Computed values

According to DFT-PBE, the MnNiP(010) surface (Pnma, orthorhombic) (6.9 Å thick layer) has a WF of 4.60 eV. At the DFT-PBEsol level, CdSiN2 (R3m, rhombohedral) shows a cell length a of 3.130 Å, a c of 17.12 Å, a crystal density of 5.782 g/cc, an average nearest-neighbor distance ⟨d_NN⟩ of 1.831 Å and a shortest nearest-neighbor distance of 1.631 Å. According to DFT-PBEsol, the (001) surface of PdTe2 (Pa-3) (16.9 Å film) (remark: doubtful: the k-mesh, or the interpolation on it, may be too coarse) has a WF of 4.75 eV. At the PET-OMat-S (machine-learned potential) level, FeCoPtNi (Pmm2, orthorhombic) (remark: without LO-TO splitting) shows a top zone-centre optical mode of 234 1/cm. At the DFT-PBEsol level, ordered Sn0.5Si0.5O2 (C222_1, orthorhombic) shows an average electron effective mass of 0.54 m₀. According to DFT-PBEsol, the (001) surface of Ni3Al4 (C2/m) (9.1 Å film) has a computed bandgap energy of 0.00 eV. According to PET-OMAD-S (machine-learned potential), Au3In (I4/mmm, tetragonal) has a mean atomic volume of 17.9 Å³/atom. In the lab, Au3In (Pmmn) shows a volume of 17.98 Å³/atom (diffraction). According to DFT (LDA), an isolated sheet of Sn5ZnO6 (Pmm2, orthorhombic) (2-layer) (remark: doubtful) has an electron affinity of 3.29 eV. At the DFT-r2SCAN level, the Va(Co)^{×} defect in CoNiSi4 (R-3m, rhombohedral) (24-site supercell) shows a mean outward displacement of first-shell atoms from the defect site of -0.036 Å and a largest host-atom relaxation distance of 0.112 Å. At the DFT-PBE level, the (001) surface of Au (I4/mmm) (8.6 Å film) (remark: doubtful) shows a density of states within about 0.2 eV of the Fermi energy of 0.316 states/eV per atom. At the PET-OMat-S (machine-learned potential) level, the Va(Al)^{×} defect (site 3 of 3) in ordered Ga0.5Al0.5P (P3m1, trigonal) (36-atom simulation cell, with respect to the elemental phases) shows a defect formation energy of 4.83 eV. At the DFT (LDA) level, the (0001) surface of trigonal Te (P3121) (10.0 Å film) shows a surface energy of 0.57 J/m^2. According to PET-MAD-S 1.6 (machine-learned potential), Pt2Cu3 (R-3m, rhombohedral) has a softest optical mode frequency at q = 0 (negative if unstable) of 48.82 1/cm. According to PW91, the (100) surface of CoPtGeSi (Pmn21) (3.5 Å film) has a WF of 4.67 eV. At the DFT-r2SCAN level, Ga2ScInO6 (R3, rhombohedral) shows a G_H of 84.88 GPa, a modulus of elasticity (Hill average) of 223.8 GPa, a maximum zone-centre vibrational frequency of the computational cell of 671.8 1/cm, a Hill-averaged Poisson ratio of 0.319, a longitudinal acoustic velocity (polycrystalline average) of 7.271 km s⁻¹ and a shear sound speed (polycrystalline) of 3.752 km s⁻¹. At the DFT-PBE level, Cd substituting for Ga in Cu2InGaSe4 (I-4) (1 in 4) shows a cell length a of 5.776 Å, a c of 11.68 Å, an average distance from the impurity site to the 4 nearest atoms of 2.643 Å and a relative change in volume per atom of 0.988 %. According to PET-OMat-S+D3(BJ) (machine-learned potential), RbAgIn2Br8 (P-1, triclinic) has a Debye temperature from elastic constants of 144.2 K. At the PBE+D3(BJ) level, ordered Ga0.5In0.5N (R-3m, rhombohedral) shows a computed minimum direct band gap of 0.472 eV. When Ga0.5In0.5N (alloy, wurtzite, P63mc) is measured, the band gap is 1.75 eV (film, 295 K, optical absorption). According to DFT-PBEsol, the L12 Pd3Fe(111) surface (Pm-3m, cubic) (6.6 Å thick layer) has a density of states within about 0.2 eV of the Fermi energy of 0.923 states/eV per atom, a spin polarization P close to the Fermi level of -45.45 % and a maximum atom-resolved spin moment of 3.241 μB. At the PBE+D3(BJ) level, an isolated sheet of Ta3Br8 (P-3m1, trigonal) (2-layer) shows an average nearest-neighbor distance ⟨d_NN⟩ of 2.627 Å, a distance between the outermost atomic planes of 10.67 Å and an average spacing between adjacent layers of 6.560 Å. At the DFT-PBE level, Si2CGe (P3m1, trigonal) shows a density of states within about 0.2 eV of the Fermi energy of 0.186 states/eV per atom. At the DFT-r2SCAN level, the ordered Si0.5Ge0.25Sn0.25(11-20) surface (R3m, rhombohedral) (8.3 Å slab, dangling bonds saturated with H) shows a computed minimum direct band gap of 1.432 eV. At the DFT-PBEsol level, the Ti2NbN3(001) surface (I4/mmm, tetragonal) (6.4 Å thick layer) shows a surface energy of 1.58 J/m^2. At the PET-MAD-S 1.6 (machine-learned potential) level, ordered WSi1.5Ge0.5 (Amm2, orthorhombic) shows a mean atomic volume of 13.8 Å³/atom. At the r2SCAN+rVV10 level, the Ga(In) defect in InAlAsSb (R3m, rhombohedral) (1 out of 7) (remark: doubtful: it includes the strain energy of another functional's geometry) shows a ΔE_sub of 0.07 eV. At the PW91 level, VMo3N4 (P-3m1, trigonal) shows a density of states within about 0.4 eV of the Fermi energy of 0.441 states/eV per atom. At the DFT (LDA) level, an isolated sheet of dibismuth tritelluride (R-3m, rhombohedral) (1L nanosheet) shows a valence band maximum below the vacuum level of 5.60 eV. Experimentally, Bi2Te3 (R-3m) has an ionisation energy of 5.3 eV (photoemission threshold). At the HSE06@PBE level, a sheet of epsilon-GaTe (P-6m2) (3 layers) shows an electron affinity of 3.73 eV. At the DFT-PBE level, the (100) surface of Ti2SiGe3 (C2) (6.5 Å film) shows a surface energy of 1.44 J/m^2. According to DFT-PBE, tetragonal WSi2 (I4/mmm) (under -2.4% of biaxial strain in the (001) plane) has a cell length a of 3.152 Å and a c of 7.937 Å. In experiments on unstrained WSi2 (MoSi2 type, I4/mmm), a = 3.21 Å. According to MACE-MPA-0 (machine-learned potential), YLuNb2O8 (P1, triclinic) has a shear sound speed (polycrystalline) of 3.317 km s⁻¹ and a Debye temperature from elastic constants of 478.5 K. At the DFT-PBEsol level, Bi substituting for W (next to 2 Ta and 6 W) in Ta2W3Mo (Cmm2) (8.33% Bi) shows a cell length a of 3.205 Å, a unit cell dimension b of 4.550 Å, a c of 13.59 Å, an average distance from the impurity site to the 8 nearest atoms of 2.830 Å and a relative change in volume per atom of 1.830 %.